DFT results

crystal; space group; system; theory; result; experiment
In2AsN; P4/mmm; at 8 GPa; r2SCAN meta-GGA; "lattice constant a 3.638 Å; lattice constant c 5.113 Å; density 7.817 g/cm³; mean distance to the nearest neighbour 2.557 Å; shortest distance from In to its first shell of neighbours 2.557 Å; longest distance from In to its first shell of neighbours 2.572 Å"; -
AgAu2CaZn2; P-3m1, trigonal; -2% biaxial strain parallel to (0001); r2SCAN meta-GGA; calculated band gap 0.00 eV; -
TaW3; Immm, orthorhombic; +2% biaxial strain parallel to (001), zero out-of-plane strain; PET-OMAD-S (machine-learned potential); lowest optical phonon at the zone centre (negative if imaginary) 137.6 cm⁻¹; -
Al2CaPtZn; I4mm, tetragonal; -; vdW-DF-C09; volume 18.9 Å³ per atom; -
FeInRh2; P4/mmm, tetragonal; uniaxially strained by -4.5% along [100]; MACE-MPA-0 (machine-learned potential); volume 15.1 Å³ per atom; -
hexagonal zinc telluride; P63mc, hexagonal; +2.4% biaxial strain parallel to (0001), zero out-of-plane strain; GGA-PBEsol; "energy relative to the unstrained cell 9.824 meV/atom; mean in-plane stress, positive in tension 2.636 GPa"; -
8H-SiC; P63mc; -3% uniaxial strain along [1-100]; GGA-PBEsol; volume 10.1 Å³ per atom; unstrained SiC (8-layer polytype, P63mc): volume = 10.34 Å³/atom (diffraction)
zirconium disilicide (ZrSi2); Cmcm, orthorhombic; uniaxially strained by +3% along [100]; DFT-LDA; calculated band gap 0.00 eV; unstrained ZrSi2 (Cmcm): band gap = 0 eV (metallic, no gap)